We ran DFT-LDA on orthorhombic Cs$_2$PtS$_2$ in Immm and found that its atomic volume is 26.8 Å³ per atom.
We ran PET-OMat-S (machine-learned potential) on hexagonal NV$_3$ in P6$_3$22 and found that its atomic volume is 11.5 Å³ per atom.
When orthorhombic B$_2$Co$_2$MnNi in Fmm2 is calculated with HSE06 hybrid DFT, the atomic volume is 9.2 Å³ per atom.
When Ta2Co in I4/mcm (+1% biaxial strain in the (110) plane) is calculated with r²SCAN+SOC, the atomic volume is 15.4 Å³ per atom. In the lab, unstrained Ta2Co (I4/mcm) shows a volume of 15.49 Å³/atom (diffraction).
When orthorhombic CNTaTi$_3$ in Imm2 is calculated with GGA-PBEsol, the atomic volume is 13.0 Å³ per atom.
We ran HISS on tetragonal Al$_2$WZn in I$\bar{4}$m2 (under 15 GPa) and found that its atomic volume is 13.4 Å³ per atom.
When γ′-gallium selenide (-1.5% (0001) biaxial strain) is calculated with rev-vdW-DF2, the atomic volume is 24.5 Å³ per atom. As measured, unstrained GaSe (P63/mmc) has a volume of 24.24 Å³/atom (diffraction).
When monoclinic S$_3$SeSnTi in C2/m is calculated with GGA-PBEsol, the atomic volume is 21.8 Å³ per atom.